ThCr2Si2-type SrCo₂P₂; PBEsol; volume 16.0 Å³/atom [measured: volume 16.71 Å³/atom (diffraction)]
Na4H3F (Pm-3m); PW91; volume 13.6 Å³/atom